The (10-14) surface of LaGe3 (R-3m) was studied in r2SCAN meta-GGA, where its workfunction equals 3.85 eV.
Within r2SCAN meta-GGA, the (10-12) surface of Ta2Co3Si (P63/mmc) is found to have a workfunction of 4.12 eV.
The (0001) surface of Ba2Hf6N9 (P-31m) was studied in r2SCAN meta-GGA, where its workfunction equals 2.63 eV.
Within r2SCAN meta-GGA, the (021) surface of ScPtGa2 (Cmcm) is found to have a workfunction of 3.92 eV.
Within r2SCAN meta-GGA, the (107) surface of TiV2Ru2 (I4/mmm) is found to have a workfunction of 4.27 eV.
The (0001) surface of Hf5Ge3 (P63/mcm) was studied in r2SCAN meta-GGA, where its workfunction equals 3.44 eV.
The (010) surface of EuSc4O6 (Cmcm) was studied in r2SCAN meta-GGA, where its workfunction equals 3.55 eV.
Within r2SCAN meta-GGA, the (103) surface of SrCu2Ge2 (I4/mmm) is found to have a workfunction of 3.63 eV.
The (02-21) surface of Ni2Ga2Ge (P-3m1) (non-spin-polarized) was studied in r2SCAN meta-GGA, where its workfunction equals 4.50 eV.
Experimentally, BaFe2As2 (122-type iron arsenide, I4/mmm) has a work function of 1.8 eV ((001) face, photoemission spectroscopy). Within r2SCAN meta-GGA, the (103) surface of BaFe2As2 (I4/mmm) is found to have a workfunction of 3.55 eV.
Within r2SCAN meta-GGA, the (001) surface of BaIr3O6 (Cmcm) is found to have a workfunction of 1.48 eV.
The (110) surface of MgIr2Al (P4/mmm) was studied in r2SCAN meta-GGA, where its workfunction equals 4.63 eV.
The (113) surface of Co5Si (P4/mmm) was studied in r2SCAN meta-GGA, where its workfunction equals 5.01 eV.
Within GGA-PBEsol, the (001) surface of Sc2Hf2TaSi3 (Cmcm) is found to have a workfunction of 3.22 eV.
The (211) surface of ScNi2 (Fd-3m) (non-spin-polarized) was studied in r2SCAN meta-GGA, where its workfunction equals 3.92 eV.
The (20-21) surface of Ti2Fe3Zn (P-3m1) was studied in r2SCAN meta-GGA, where its workfunction equals 3.63 eV.
Within r2SCAN meta-GGA, the (001) surface of Zr4AlC2 (Cmcm) is found to have a workfunction of 3.57 eV.
The (10-14) surface of Hf3B4N (P63/mmc) was studied in r2SCAN meta-GGA, where its workfunction equals 3.89 eV.
The (131) surface of Ag2Au7Al3O6 (C2/m) was studied in r2SCAN meta-GGA, where its workfunction equals 5.21 eV.
Within r2SCAN+rVV10, the (010) surface of Gd3Ir (Pnma) is found to have a workfunction of 2.79 eV.
The (011) surface of CuSbTe (Pnma) was studied in r2SCAN meta-GGA, where its workfunction equals 4.85 eV.
Within r2SCAN meta-GGA, the (31-1) surface of NiPd3Si4 (C2/m) (non-spin-polarized) is found to have a workfunction of 4.82 eV.
The (011) surface of MoRe2B (Cmcm) was studied in GGA-PBEsol, where its workfunction equals 5.06 eV.
The (021) surface of Hf2ZnN (Cmcm) was studied in r2SCAN meta-GGA, where its workfunction equals 3.90 eV.
Within r2SCAN meta-GGA, the (111) surface of Mn3Co (P4/mmm) is found to have a workfunction of 4.67 eV.
Within r2SCAN meta-GGA, the (001) surface of Nb5Si2S4 (I4/mcm) is found to have a workfunction of 5.78 eV.
Within r2SCAN meta-GGA, the (11-22) surface of Sc2Co3Si (P63/mmc) is found to have a workfunction of 3.84 eV.
The (131) surface of Zr2Ni3Si4 (Cmce) (non-spin-polarized) was studied in r2SCAN meta-GGA, where its workfunction equals 4.56 eV.